crystal, space group, system, functional, remark, result, lab value
monoclinic W4Cr3, C2/m, -, DFT-PBEsol, -, atomic volume 14.0 Å³ per atom, -
M'-type DyTaO4, -, -, PBE0, -, magnetic moment per atom 0.83 μB per atom, -
orthorhombic Ba3HfZr2O9, Pmm2, at the lattice parameters of Ba3HfTi2O9, DFT-PBE, -, average nearest-neighbor distance 2.208 Å; average of the 5 shortest interatomic distances from the Zr site 2.047 Å, -
SnGe3, P-6m2, "+2% biaxial strain in the (0001) plane, other dimensions held", B3PW91, doubtful, calculated energy band gap 0.32 eV, -
monoclinic AgHgAsO3, Cc, -, DFT-PBEsol, doubtful, m_h* (harmonic average over directions) 1.702 m₀, -
cubic NaKO, F-43m, -, DFT-PBEsol, -, atomic volume 18.0 Å³ per atom, -
trigonal CoAl2, P-3m1, -, rVV10, without LO-TO splitting, highest optical phonon frequency at Γ 347 cm^-1, -
InSbSeTe2, -, 2D sheet, WC, -, E_f -0.21 eV/atom, -
trigonal MoSeTe, P3m1, +3% shear deformation between [11-20] and [0001], HSE06@PBE, -, calculated energy band gap 0.62 eV, -
rhombohedral MgZn6Se7, R3m, -, PBE+D3(BJ), -, m_e* 0.11 m₀, -
Sn2Ti2SSe7, P3m1, +2.4% uniaxial strain along [11-20], DFT-HSE06, -, calculated energy band gap 0.61 eV, -
trigonal ordered In0.5Ga0.5Se, P-3m1, -, GW (G0W0@PBE), -, calculated lowest direct bandgap 1.165 eV, -
orthorhombic Tl6SiGeF14, Cmmm, -, DFT-r2SCAN, -, lattice constant a 11.16 Å; lattice parameter b 11.17 Å; c-axis length 5.907 Å; volumetric mass density 7.185 g/cm3; average nearest-neighbor distance 2.144 Å; d_min(Si–first shell) 1.700 Å, -
fcc Ag, -, -, GFN1-xTB (tight binding), -, atomic volume 18.9 Å³ per atom, volume 16.87 Å³/atom (diffraction)
tetragonal Fe4PtNi3, P4/mmm, +6.75% shear deformation between [001] and [110], PET-OMat-S (machine-learned potential), -, strain energy per atom 20.30 meV per atom; shear stress 8.004 GPa, -
trigonal Ti3Nb3C4, P-3m1, -, DFT-PBEsol, -, E_f -0.60 eV/atom, -